DFT results

1. ordered Au2Al0.5Ga0.5 in Pmc21, #26: rMS-RPBEl DOS within ~0.4 eV of EF 0.225 states/eV per atom
2. Ge2Ga2Te5 in P-3m1: LDA mean atomic volume 25.2 A^3/atom
3. Ca3PdGa3Ge2 in P-62m, #189, biaxially strained by +3% in the (0001) plane: v2-sregTM theoretical energy gap 0.00 eV
4. ordered Ta1.5Nb0.5O5 in Cm, #8, at 4 gigapascals: vdW-DF (remark: doubtful) electron effective mass 0.46 m0
5. Rb2CdPbTe4 in I-42m, #121, at the lattice parameters of Rb2CdGeTe4: PBEsol DOS within ~0.2 eV of EF 0.126 states/eV per atom, C11 35.47 GPa, C12 14.23 GPa, C13 11.80 GPa, C33 39.62 GPa, Poisson's ratio (Hill) 0.347
6. NiGaF5 in Immm, #71, at the lattice parameters of ZnGaF5: r2SCANh theoretical energy gap 4.42 eV
7. NbPt2S4Se2 in C2/m, #12, at 6 gigapascals: rev-vdW-DF2 theoretical energy gap 0.00 eV
8. Sc3IrZn2 in I4/mmm, #139, I4/mmm site ordering, fraction of unlike pairs = 56%: PBEsol DOS within ~0.4 eV of EF 0.598 states/eV per atom, ΔE relative to the P4/mmm configuration -17.47 meV/atom
9. Co3Ga2In2 in R-3m, +1.5% biaxial strain in the (10-10) plane: r²SCAN mean atomic volume 15.0 A^3/atom
10. Na6CdSn2 in C2/m: PBEsol+D3 DOS within ~0.2 eV of EF 0.146 states/eV per atom
11. Ti2SnPtS8 in P2/m, #10, biaxially strained by +1% in the (001) plane: GFN1-xTB (tight binding) (remark: doubtful: it relaxed to a cell whose proportions differ from the given one's by over 8%) mean atomic volume 16.8 A^3/atom
12. KBe4As3 in P4/mmm: HSE06 mean atomic volume 17.4 A^3/atom
13. C11b Cr2Al, at 2 gigapascals: r²SCAN volumetric strain -0.978 %
14. TiNiPtCu in Pmmm, #47, at 6 gigapascals: r²SCAN lattice parameter a 3.614 Å, b-axis length 3.682 Å, cell parameter along the c axis 3.838 Å, ρ 11.87 g/cm3, average nearest-neighbor distance 2.580 Å, average distance from the Ni site to its 12 nearest neighbors 2.625 Å
15. MnGe2SSe2 in Imm2, #44: r²SCAN (remark: doubtful: the gap is so narrow that the bands may be inverted) hole effective mass (harmonic mean over directions) 0.113 m0
16. Rb2LaYO4 in P2/m, #10: N12-SX theoretical energy gap 4.63 eV
17. LuFeSi in P4/nmm, #129: r2SCAN+rVV10 DOS within ~0.2 eV of EF 0.677 states/eV per atom
18. ZrCo3Ge2Si2 in Pm, #6: r²SCAN average Co-site bond length (first coordination sphere) 2.480 Å
19. Sr3C in Cmme, #67, at 2 gigapascals: r²SCAN distance from Sr to its farthest first-shell neighbor 4.354 Å, volumetric strain -11.61 %
20. NbTe2 in P63/mmc, #194: rev-vdW-DF2 DOS within ~0.4 eV of EF 0.661 states/eV per atom
21. Na2SiMoN4 in I-4, #82, biaxially strained by +1.5% in the (001) plane: PBEsol (remark: doubtful) hole effective mass (harmonic mean over directions) 1.628 m0
22. 15R-SiC, sheared by +0.75% between the [11-20] and [1-100] axes: GFN1-xTB (tight binding) hole effective mass (harmonic mean over directions) 0.881 m0, strain energy Es 0.271 meV/atom, shearing stress 1.030 GPa; vs experiment: unstrained SiC (4H, P63mc): hole mass = 1 m_e (density-of-states)
23. Fe2Pt3Pd7 in C2/m: PBEsol net spin moment 0.76 μ_B/atom
24. Hf5Mn4Cu in P4/mmm, #123: HSEsol net spin moment 0.47 μ_B/atom
25. ScAsO3 in R3m, #160: PBEsol0+SOC minimum optical phonon frequency ω_min at the Γ point (imaginary modes negative) 182.7 cm^-1
26. In6PAs5 in C222, #21: HSE06 theoretical Eg^dir 0.522 eV
27. Ti3WO8 in Immm, #71: HSE06 net spin moment 0.17 μ_B/atom
28. MgTaCo2 in Fm-3m, #225: PBEsol ρ 10.14 g/cm3, average nearest-neighbor distance 2.581 Å, lattice parameter a 5.960 Å, average distance from the Co site to its 8 nearest neighbors 2.581 Å
29. Tl2O in R-3m, #166: rev-vdW-DF2 mean atomic volume 23.3 A^3/atom; vs experiment: volume = 22.51 Å³/atom (diffraction)
30. CdGa2O4 spinel, at 4 gigapascals: HSE06+BSE 589 nm refractive index with excitonic contributions included 2.092
31. Hf3SnSe7Te in P3m1, #156, biaxially strained by +2.4% in the (0001) plane: rev-vdW-DF2 (remark: doubtful: the average over energy may be far from the value at the Fermi level itself, and can even change the other way) DOS within ~0.4 eV of EF 0.193 states/eV per atom
32. MnAu2In in Pmmm: PBEsol ΔHf -0.04 eV atom⁻¹